How well do first-principles methods describe B1 YSe?

Lattice constant a
- calculated, r2SCAN: 5.759 Å
- calculated, PBE: 5.771 Å
- calculated, LDA: 5.649 Å
- calculated, PBEsol: 5.691 Å
- lab: 5.711 Å (NaCl type, 298 K)

Melting point
- calculated, r2SCAN: 2161 K
- calculated, PBEsol: 2285 K
- lab: 2380 K (polycrystal, visual polythermal analysis)
- lab: 2390 K (polycrystal, visual polythermal analysis)

Bulk modulus
- calculated, PBEsol: 87.56 GPa
- calculated, PBE: 79 GPa
- calculated, LDA: 93.97 GPa
- calculated, PW91: 79.85 GPa
- calculated, r2SCAN+rVV10: 88 GPa
- calculated, PET-OMAD-S (machine-learned potential): 76.98 GPa
- calculated, BLYP: 69.76 GPa
- calculated, SevenNet-l3i5 (machine-learned potential): 77.46 GPa
- calculated, PET-OMat-S (machine-learned potential): 74.65 GPa
- calculated, r2SCAN: 84.88 GPa
- lab: 82 GPa (powder, high-pressure energy-dispersive XRD)